1. SrCuCl₄ in I4/mcm, tetragonal: SevenNet-l3i5 (machine-learned potential) (remark: not the ground state; without LO-TO splitting) highest optical phonon frequency at Γ 268 cm-1
2. W2Mo2Si7Ge in I4mm, at 3 GPa: DFT (PBEsol) (remark: without LO-TO splitting) highest optical phonon frequency at Γ 440 cm-1
3. MoTlOCl₄ in C2, monoclinic, +1.5% (100) biaxial strain: r2SCAN+rVV10 (remark: without LO-TO splitting) highest optical phonon frequency at Γ 902 cm-1
4. In4PBi2Sb in P-4m2: r2SCAN meta-GGA (remark: without LO-TO splitting) highest optical phonon frequency at Γ 261 cm-1
5. ScCoFeGe₂ in I4̄m2, tetragonal: DFT-LDA (remark: without LO-TO splitting) highest optical phonon frequency at Γ 358 cm-1
6. Li2SrSnTe2Se2 in Fmm2: r2SCAN meta-GGA (remark: without LO-TO splitting) highest optical phonon frequency at Γ 336 cm-1
7. YSc₃O₈ in Cm, monoclinic, -0.8% (010) biaxial strain: DFT (PBEsol) (remark: without LO-TO splitting) highest optical phonon frequency at Γ 934 cm-1
8. In₃Te₄ in R3̄m, rhombohedral, -1% (0001) biaxial strain: rVV10 (remark: without LO-TO splitting) highest optical phonon frequency at Γ 142 cm-1
9. ordered PbSi₀.₅Ge₁.₅ in Cm, monoclinic, under an applied pressure of 2 GPa: DFT (PBEsol) (remark: without LO-TO splitting) highest optical phonon frequency at Γ 377 cm-1
10. AgBS₂ in C2/c, monoclinic, -1% (001) biaxial strain: rVV10 (remark: without LO-TO splitting) highest optical phonon frequency at Γ 774 cm-1
11. MnAl in Pm-3m, -0.8% biaxial strain in the (110) plane: r2SCAN meta-GGA (remark: without LO-TO splitting) highest optical phonon frequency at Γ 321 cm-1
12. cubic CeO₂, under +1.5% shear between [001] and [110]: DFT (PBEsol) (remark: without LO-TO splitting) highest optical phonon frequency at Γ 435 cm-1; vs observed: unstrained CeO2 (fluorite, Fm-3m): highest zone-centre phonon = 465 cm⁻¹
13. Ti₂TaAl₃ in Pmmm, orthorhombic: DFT (PBEsol) (remark: without LO-TO splitting) highest optical phonon frequency at Γ 325 cm-1
14. γ-TaNO: HSE06 hybrid DFT (remark: without LO-TO splitting) highest optical phonon frequency at Γ 979 cm-1; vs observed: TaNO (P21/c): highest zone-centre phonon = 835 cm⁻¹ (powder, Raman at ambient conditions)
15. BaSr₂NiO₄ in C2/c, monoclinic, under an applied pressure of 2.5 GPa: DFT (PBEsol) (remark: without LO-TO splitting) highest optical phonon frequency at Γ 635 cm-1
16. Cu₂Sc₂SO₃ in Cm, monoclinic: SevenNet-0 (machine-learned potential) (remark: without LO-TO splitting) highest optical phonon frequency at Γ 588 cm-1